Computed values

Crystal; Symmetry; System; Functional; Remark; Result; expt.
anti-CdI2-type CW2; -; -; HSE06; -; "C13 255.4 GPa; C33 590.7 GPa; C44 186.7 GPa; Voigt-Reuss-Hill Poisson ratio ν_VRH 0.277; longitudinal sound velocity v_l (polycrystalline) 5.888 km/s; polycrystalline transverse sound velocity 3.268 km/s"; CW2 (P-31m): Poisson's ratio 0.286 (polycrystal)
Ca2CdO3; P-3m1; on the lattice of Ca2MgO3; PBEsol; -; "C13 139.4 GPa; C33 268.8 GPa; C44 87.32 GPa; Voigt-Reuss-Hill Poisson ratio ν_VRH 0.313; longitudinal sound velocity v_l (polycrystalline) 7.326 km/s; polycrystalline transverse sound velocity 3.823 km/s"; -
tetragonal In4AlP3Sb2; I-4m2; -; r2SCAN; -; "C13 45.91 GPa; C33 85.57 GPa; C44 40.17 GPa; Voigt-Reuss-Hill Poisson ratio ν_VRH 0.278; empirically predicted hardness H_V 4.692 GPa; longitudinal sound velocity v_l (polycrystalline) 4.569 km/s"; -
tetragonal TaW6Co; P4/mmm; -; PBEsol; -; "C13 221.9 GPa; C33 425.2 GPa; C44 119.0 GPa; maximum local spin moment 1.228 μB; Voigt-Reuss-Hill Poisson ratio ν_VRH 0.325; longitudinal sound velocity v_l (polycrystalline) 4.946 km/s"; -
BaNiCu2; R-3m; -; HSE06; -; "C13 16.34 GPa; C33 93.16 GPa; C44 7.36 GPa; Voigt-Reuss-Hill Poisson ratio ν_VRH 0.339"; -
tetragonal HfTiNbPb; P4mm; -; PBEsol; -; "C13 90.30 GPa; C33 164.8 GPa; C44 68.80 GPa; Voigt-Reuss-Hill Poisson ratio ν_VRH 0.311; longitudinal sound velocity v_l (polycrystalline) 4.135 km/s; polycrystalline transverse sound velocity 2.163 km/s"; -
tetragonal RuNi2Pt2Pd; P4/mmm; -; PBEsol; -; "C13 203.4 GPa; C33 313.9 GPa; C44 148.2 GPa; maximum local spin moment 0.557 μB; Voigt-Reuss-Hill Poisson ratio ν_VRH 0.304; longitudinal sound velocity v_l (polycrystalline) 5.201 km/s"; -
rhombohedral Ag3VSSe3; R3m; -; r2SCAN; -; "C13 19.50 GPa; C33 33.62 GPa; C44 12.16 GPa; Voigt-Reuss-Hill Poisson ratio ν_VRH 0.334; longitudinal sound velocity v_l (polycrystalline) 2.686 km/s; polycrystalline transverse sound velocity 1.341 km/s"; -
Au3NbS3Se; R3m; on the lattice of Ag3NbS3Se; PBEsol; -; "C13 23.32 GPa; C33 53.28 GPa; C44 25.11 GPa; Voigt-Reuss-Hill Poisson ratio ν_VRH 0.250; longitudinal sound velocity v_l (polycrystalline) 3.023 km/s; polycrystalline transverse sound velocity 1.745 km/s"; -
Cd2Mg2SSe3; P3m1; -; PBEsol; -; "C13 38.05 GPa; C33 78.72 GPa; C44 13.68 GPa; Voigt-Reuss-Hill Poisson ratio ν_VRH 0.366; longitudinal sound velocity v_l (polycrystalline) 4.113 km/s; polycrystalline transverse sound velocity 1.888 km/s"; -
tetragonal Sr2PdLi; P4/mmm; -; vdW-DF2; -; "C13 13.63 GPa; C33 29.30 GPa; C44 11.11 GPa; Voigt-Reuss-Hill Poisson ratio ν_VRH 0.272; longitudinal sound velocity v_l (polycrystalline) 3.254 km/s; polycrystalline transverse sound velocity 1.821 km/s"; -
tetragonal NbCu2; I4/mmm; -; HSE06; -; "C13 120.3 GPa; C33 190.1 GPa; C44 90.96 GPa; Voigt-Reuss-Hill Poisson ratio ν_VRH 0.371; longitudinal sound velocity v_l (polycrystalline) 4.852 km/s; polycrystalline transverse sound velocity 2.198 km/s"; -
trigonal KIrO2; P-3m1; -; GAM; -; "C13 30.28 GPa; C33 211.9 GPa; C44 20.10 GPa; Voigt-Reuss-Hill Poisson ratio ν_VRH 0.299; longitudinal sound velocity v_l (polycrystalline) 4.607 km/s; polycrystalline transverse sound velocity 2.465 km/s"; -
rhombohedral KIrS2; R-3m; -; r2SCAN; -; "C13 44.13 GPa; C33 90.37 GPa; C44 38.39 GPa; Voigt-Reuss-Hill Poisson ratio ν_VRH 0.260; longitudinal sound velocity v_l (polycrystalline) 4.744 km/s; polycrystalline transverse sound velocity 2.703 km/s"; -
tetragonal B4P3Bi; I-42m; -; r2SCAN; -; "C13 70.05 GPa; C33 291.7 GPa; C44 157.8 GPa; Voigt-Reuss-Hill Poisson ratio ν_VRH 0.137; longitudinal sound velocity v_l (polycrystalline) 7.811 km/s; polycrystalline transverse sound velocity 5.068 km/s"; -
trigonal Al3P2As; P3m1; -; PBEsol; -; "C13 43.71 GPa; C33 157.6 GPa; C44 38.34 GPa; Voigt-Reuss-Hill Poisson ratio ν_VRH 0.274; empirically predicted hardness H_V 6.579 GPa; longitudinal sound velocity v_l (polycrystalline) 7.020 km/s"; -
TaAu2; P6/mmm; -; r2SCAN; -; "C13 112.5 GPa; C33 399.1 GPa; C44 35.51 GPa; Voigt-Reuss-Hill Poisson ratio ν_VRH 0.360; longitudinal sound velocity v_l (polycrystalline) 3.975 km/s; polycrystalline transverse sound velocity 1.861 km/s"; -
SrCu2S2; I4/mmm; -; PBEsol+D3; -; "C13 55.25 GPa; C33 141.9 GPa; C44 22.84 GPa; Voigt-Reuss-Hill Poisson ratio ν_VRH 0.324; longitudinal sound velocity v_l (polycrystalline) 4.875 km/s; polycrystalline transverse sound velocity 2.486 km/s"; -
tetragonal Al2SnS; I-42d; -; r2SCAN; -; "C13 42.67 GPa; C33 88.92 GPa; C44 38.88 GPa; Voigt-Reuss-Hill Poisson ratio ν_VRH 0.279; longitudinal sound velocity v_l (polycrystalline) 5.311 km/s; polycrystalline transverse sound velocity 2.941 km/s"; -
rhombohedral ScGaB2O6; R-3; -; PBEsol; -; "C13 112.5 GPa; C33 236.2 GPa; C44 83.82 GPa; Voigt-Reuss-Hill Poisson ratio ν_VRH 0.285; longitudinal sound velocity v_l (polycrystalline) 8.658 km/s; polycrystalline transverse sound velocity 4.749 km/s"; -
hexagonal SnSSe; P63mc; -; rev-vdW-DF2; -; "C13 14.63 GPa; C33 28.83 GPa; C44 11.84 GPa; Voigt-Reuss-Hill Poisson ratio ν_VRH 0.238"; -
tetragonal Cs2InH5; P4/mmm; -; LDA; -; "C13 13.29 GPa; C33 57.92 GPa; C44 20.27 GPa; Voigt-Reuss-Hill Poisson ratio ν_VRH 0.211; longitudinal sound velocity v_l (polycrystalline) 3.132 km/s; polycrystalline transverse sound velocity 1.897 km/s"; -
tetragonal K2GaH5; P4/mmm; -; PBEsol; -; "C13 11.91 GPa; C33 69.92 GPa; C44 16.27 GPa; Voigt-Reuss-Hill Poisson ratio ν_VRH 0.214; longitudinal sound velocity v_l (polycrystalline) 4.447 km/s; polycrystalline transverse sound velocity 2.682 km/s"; -
PtAs; P63/mmc; -; r2SCAN; -; "C13 122.5 GPa; C33 295.2 GPa; C44 8.77 GPa; Voigt-Reuss-Hill Poisson ratio ν_VRH 0.430"; -
rhombohedral CeNF; R-3m; keeping the ThNF lattice; PBEsol; -; "C13 39.74 GPa; C33 56.96 GPa; C44 55.37 GPa; Voigt-Reuss-Hill Poisson ratio ν_VRH 0.218; longitudinal sound velocity v_l (polycrystalline) 4.330 km/s; polycrystalline transverse sound velocity 2.600 km/s"; -
rhombohedral Sc2Se2S; R3m; -; rev-vdW-DF2; -; "C13 13.15 GPa; C33 45.30 GPa; C44 10.34 GPa; Voigt-Reuss-Hill Poisson ratio ν_VRH 0.256"; -
rhombohedral COTe; R3m; -; LDA; -; "C13 3.30 GPa; C33 60.62 GPa; C44 4.50 GPa; Voigt-Reuss-Hill Poisson ratio ν_VRH 0.258"; -
tetragonal Fe3PdNi12; P4/mmm; -; PBEsol; -; "C13 180.9 GPa; C33 307.6 GPa; C44 142.6 GPa; maximum local spin moment 2.875 μB; Voigt-Reuss-Hill Poisson ratio ν_VRH 0.299; longitudinal sound velocity v_l (polycrystalline) 6.204 km/s"; -
PtPd2In; P4/mmm; -; optB88-vdW; -; "C13 139.4 GPa; C33 180.9 GPa; C44 67.27 GPa; Voigt-Reuss-Hill Poisson ratio ν_VRH 0.374; longitudinal sound velocity v_l (polycrystalline) 4.029 km/s; polycrystalline transverse sound velocity 1.808 km/s"; -
ZrIr2Au; P4/mmm; -; r2SCAN; -; "C13 192.3 GPa; C44 142.6 GPa; polycrystalline transverse sound velocity 2.617 km/s; Debye temperature Θ_D from the average sound velocity 343.5 K"; -
hexagonal Ni3Au; P63/mmc; -; PBEsol; -; "C13 146.4 GPa; C33 332.1 GPa; C44 46.20 GPa; maximum local spin moment 0.516 μB; Voigt-Reuss-Hill Poisson ratio ν_VRH 0.372; longitudinal sound velocity v_l (polycrystalline) 4.725 km/s"; -
tetragonal La2FeIr4Ga3; P-4m2; -; r2SCAN; not the ground state; "C13 123.1 GPa; C33 199.9 GPa; C44 38.58 GPa; maximum local spin moment 3.266 μB; Voigt-Reuss-Hill Poisson ratio ν_VRH 0.375; longitudinal sound velocity v_l (polycrystalline) 4.103 km/s"; -